r²SCAN gives SnGeO4 in No. 119 (at 20 GPa) a lattice constant a of 3.773 Å, a lattice constant c of 9.252 Å, a density of 6.439 g/cm³, a mean distance to the nearest neighbour of 1.872 Å, a shortest distance from O to its first shell of neighbours of 1.825 Å and a longest distance from O to its first shell of neighbours of 2.060 Å.

r2SCAN+D3(BJ) gives Se2S in No. 5 (-1.2% biaxial strain in the (010) plane) (remark: doubtful: two programs disagree under rev-vdW-DF2) a lattice constant a of 7.242 Å and a lattice constant b of 4.539 Å.

r²SCAN predicts that AlGa2ScN4 in No. 25 has a lattice constant a of 3.224 Å, a lattice constant b of 6.548 Å, a lattice constant c of 4.507 Å, a density of 4.667 g/cm³, a mean distance to the nearest neighbour of 1.938 Å and a shortest distance from Al to its first shell of neighbours of 1.877 Å.

r²SCAN predicts that TiBaAs2O8 in No. 12 has a lattice constant a of 8.373 Å, a lattice constant b of 5.444 Å, a lattice constant c of 7.820 Å, a density of 4.327 g/cm³, a mean distance to the nearest neighbour of 1.790 Å and a β of the conventional cell of 94.44 °.

r²SCAN predicts that ScZrRuRh in P4mm has a lattice constant a of 3.248 Å, a lattice constant c of 6.447 Å, a density of 8.307 g/cm³ and a mean distance to the nearest neighbour of 2.794 Å.

r²SCAN predicts that rock-salt magnesium selenide in No. 225 (-3% uniaxial strain along [111]) has a lattice constant a of 5.435 Å, a density of 4.278 g/cm³, a mean distance to the nearest neighbour of 2.717 Å, a shortest distance from Mg to its first shell of neighbours of 2.717 Å, a longest distance from Mg to its first shell of neighbours of 2.717 Å and a mean transverse strain of 0.676 %. In experiments on unstrained MgSe (rock salt, Fm-3m), a = 5.46 Å (300 K, X-ray diffraction) and the density is 4.21 g/cm³.

HSE gives BiAgF4 in No. 141 (+1.6% biaxial strain in the (001) plane) a lattice constant a of 5.860 Å, a lattice constant c of 11.03 Å, a density of 6.887 g/cm³, a mean distance to the nearest neighbour of 2.424 Å, a shortest distance from F to its first shell of neighbours of 2.389 Å and a longest distance from F to its first shell of neighbours of 2.930 Å.

r²SCAN predicts that calcium hexafluoroplumbate in No. 225 (at 4 GPa) has a lattice constant a of 8.451 Å, a density of 3.975 g/cm³ and a mean distance to the nearest neighbour of 2.061 Å. Measurements on CaPbF6 (Fm-3m) at ambient pressure find a = 8.476 Å (diffraction).

r2SCAN+D3(BJ) gives Ti2Hf2SSe7 in No. 156 (+1% biaxial strain in the (0001) plane) a lattice constant a of 3.675 Å, a lattice constant c of 24.15 Å, a density of 6.098 g/cm³, a mean distance to the nearest neighbour of 2.596 Å, a shortest distance from S to its first shell of neighbours of 2.538 Å and a longest distance from S to its first shell of neighbours of 2.538 Å.

GGA-PBEsol gives RhLuF6 in No. 148 (remark: doubtful) a lattice constant a of 5.401 Å.

r²SCAN gives Ni3Ge in No. 194 (-1.2% uniaxial strain along [1-100]) a lattice constant a of 4.983 Å, a lattice constant c of 4.052 Å, a density of 9.402 g/cm³, a mean distance to the nearest neighbour of 2.482 Å, a shortest distance from Ni to its first shell of neighbours of 2.480 Å and a longest distance from Ni to its first shell of neighbours of 2.527 Å.

r²SCAN gives Sn2Ag in No. 225 (+0.8% biaxial strain in the (111) plane) a lattice constant a of 6.734 Å, a density of 7.513 g/cm³, a mean distance to the nearest neighbour of 2.903 Å, a shortest distance from Sn to its first shell of neighbours of 2.903 Å, a longest distance from Sn to its first shell of neighbours of 2.921 Å and a strain normal to the (111) plane of -1.696 %.

HSE predicts that cadmium sulphide in No. 160 has a lattice constant a of 4.168 Å, a lattice constant c of 50.84 Å, a density of 4.705 g/cm³, a mean distance to the nearest neighbour of 2.548 Å, a shortest distance from S to its first shell of neighbours of 2.547 Å and a longest distance from S to its first shell of neighbours of 2.554 Å. In the lab, CdS (phase not stated) shows a density of 4.82 g/cm³ (single crystal, hexagonal, class 6mm).

r2SCAN+rVV10 predicts that 2H-molybdenum ditelluride in No. 194 (-2% biaxial strain in the (0001) plane) has a lattice constant a of 3.475 Å, a lattice constant c of 14.36 Å, a density of 7.765 g/cm³, a mean distance to the nearest neighbour of 2.711 Å, a shortest distance from Mo to its first shell of neighbours of 2.711 Å and a longest distance from Mo to its first shell of neighbours of 2.711 Å. As measured, unstrained MoTe2 (P63/mmc) has a density of 7.7 g/cm³. As measured, unstrained MoTe2 (trigonal prismatic coordination, P63/mmc) has a = 3.517 Å.

HSE predicts that Ag3As11 in No. 8 (-1% biaxial strain in the (001) plane) has a lattice constant a of 14.07 Å, a lattice constant b of 8.080 Å, a lattice constant c of 7.088 Å, a density of 5.462 g/cm³, a mean distance to the nearest neighbour of 2.464 Å and a shortest distance from Ag to its first shell of neighbours of 2.585 Å.

HSE gives lithium peroxide in No. 187 a lattice constant a of 3.101 Å, a lattice constant c of 3.941 Å, a density of 2.322 g/cm³ and a mean distance to the nearest neighbour of 1.774 Å. Experiment gives LiO (P63/mmc) a density of 2.26 g/cm³.